DFT results

crystal & space group & system & observed & method & remark & result \\
\hline
S$_{3}$SnTl$_{4}$ & I4/mcm, no. 140 & - & S3SnTl4 (P4/ncc): volume = 27.26 Å³/atom (diffraction) & r2SCAN+rVV10 & - & V/N 25.8 Å³ per atom \\
C$_{7}$Cr$_{6}$Re$_{5}$ & P$\bar{6}$m2, no. 187 & - & - & r²SCAN & - & enthalpy of formation 0.05 eV atom⁻¹ \\
Na6MgS4 & P63mc & - & - & r²SCAN & - & net magnetic moment μ 0.00 μB/atom \\
Ni$_{3}$Sn$_{2}$Y & P$\bar{6}$2m, no. 189 & - & - & r²SCAN & - & ρ 8.06 g/cm^3; atomisation energy per atom 4.54 eV atom⁻¹; Fermi-level density of states 0.61 per eV per atom \\
Y7Fe16Co6 & Fm-3m & - & - & r²SCAN & - & V/N 15.6 Å³ per atom \\
Mn$_{2}$O$_{9}$Ta$_{2}$ & P1, no. 1 & - & - & r²SCAN & - & computed E$_{g}$ 2.33 eV \\
B$_{4}$La$_{2}$Ni$_{5}$ & C2/m, no. 12 & - & - & PBE & - & ρ 7.19 g/cm^3; signed distance to the hull of all other phases (positive above) 37 meV per atom; atomisation energy per atom 5.64 eV atom⁻¹; Fermi-level density of states 0.53 per eV per atom \\
Co$_{2}$Ni$_{2}$O$_{5}$ & Cm, no. 8 & - & - & r2SCAN+U & - & ρ 5.80 g/cm^3; signed distance to the hull of all other phases (positive above) 89 meV per atom \\
OsTe$_{2}$Th$_{2}$ & P$\bar{3}$m1, no. 164 & - & - & PBE & - & enthalpy of formation -0.67 eV atom⁻¹ \\
K4TiMn2Sb4 & I-42m & - & - & r2SCAN+rVV10 & - & computed direct band gap 0.59 eV \\
KCaP & F-43m & - & - & r²SCAN & - & enthalpy of formation -0.79 eV atom⁻¹ \\
S$_{3}$Sc$_{2}$ & Pbcn, no. 60 & - & - & r2SCAN+rVV10 & - & net magnetic moment μ 0.00 μB/atom \\
AlBr$_{6}$KPd & P2$_{1}$/m, no. 11 & - & - & r2SCAN+rVV10 & - & enthalpy of formation -1.12 eV atom⁻¹ \\
AlAs$_{2}$O$_{6}$Tl & P2$_{1}$, no. 4 & - & - & r2SCAN+rVV10 & - & rigidity modulus 17 GPa; Young's modulus 42 GPa \\
BaAlSiH & P3m1 & - & - & PBE & - & enthalpy of formation -0.45 eV atom⁻¹ \\
NaBrF4 & I4/mcm & - & - & r2SCAN+rVV10 & - & ρ 3.59 g/cm^3; signed distance to the hull of all other phases (positive above) -82 meV per atom; atomisation energy per atom 2.74 eV atom⁻¹ \\
Mn$_{7}$O$_{12}$Pr & Im$\bar{3}$, no. 204 & - & - & r²SCAN & 4f moments left out & highest magnetic moment on any atom 3.42 μ_B; saturation magnetisation μ_0M_s 1.58 T; magnitude of the spin polarisation of the Fermi-level density of states 100 %; FM stabilisation energy against the most favourable competing order 6 meV per magnetic atom \\
F$_{4}$MoTl & Immm, no. 71 & - & - & r²SCAN & - & V/N 16.8 Å³ per atom \\
KPrS$_{2}$ & R$\bar{3}$m, no. 166 & - & - & HSE06 & 4f levels left out & computed direct band gap 3.57 eV \\
K$_{2}$NaP & P6$_{3}$/mmc, no. 194 & - & - & LAK & - & ρ 1.86 g/cm^3; signed distance to the hull of all other phases (positive above) -25 meV per atom \\
Au$_{4}$Dy$_{3}$Pr$_{2}$ & P6$_{3}$/mcm, no. 193 & - & - & r²SCAN & - & ρ 10.95 g/cm^3; Fermi-level density of states 0.725 per eV per atom \\
Pm4N2Se3 & C2/m & - & - & HSE06 & 4f levels left out & computed direct band gap 2.03 eV \\
Cl$_{6}$MnPd & R$\bar{3}$, no. 148 & - & - & r2SCAN+U & - & enthalpy of formation -0.87 eV atom⁻¹ \\
HfS$_{2}$SeSn & Pnma, no. 62 & - & - & r2SCAN+rVV10 & - & net magnetic moment μ 0.00 μB/atom \\
O$_{5}$Pb$_{2}$Rb$_{2}$ & C2/m, no. 12 & - & - & r2SCAN+rVV10 & - & net magnetic moment μ 0.00 μB/atom \\
AsHgLuTe & P3m1, no. 156 & - & - & r2SCAN+rVV10 & - & ρ 8.64 g/cm^3; signed distance to the hull of all other phases (positive above) 127 meV per atom; atomisation energy per atom 3.53 eV atom⁻¹ \\
thortveitite-type Cr$_{2}$O$_{7}$P$_{2}$ & - & compare: mixture & Cr2O7P2 (C2/c): volume = 11.83 Å³/atom (140 K, diffraction) & PBE & - & DFT-PBE atomic volume 12.43 Å³ per atom; energy of formation calculated with the PBE functional -1.903 eV atom⁻¹; highest PBE-calculated magnetic moment on any atom 3.01 μ_B \\
NaPZn & P4/nmm, no. 129 & - & - & DD-r2SCANH with spin-orbit coupling & - & computed E$_{g}$ 1.90 eV \\
AlF$_{4}$Tl & C2/c, no. 15 & - & - & HSE06 & - & computed direct band gap 5.60 eV \\
AsH$_{2}$PSi$_{2}$ & Pm, no. 6 & - & - & r²SCAN & - & net magnetic moment μ 0.00 μB/atom \\
AlCLi & F$\bar{4}$3m, no. 216 & - & - & r2SCAN+rVV10 & - & rigidity modulus 147 GPa; Young's modulus 326 GPa \\
CoF$_{4}$Rb & P4/mmm, no. 123 & - & - & r²SCAN & - & computed direct band gap 1.28 eV \\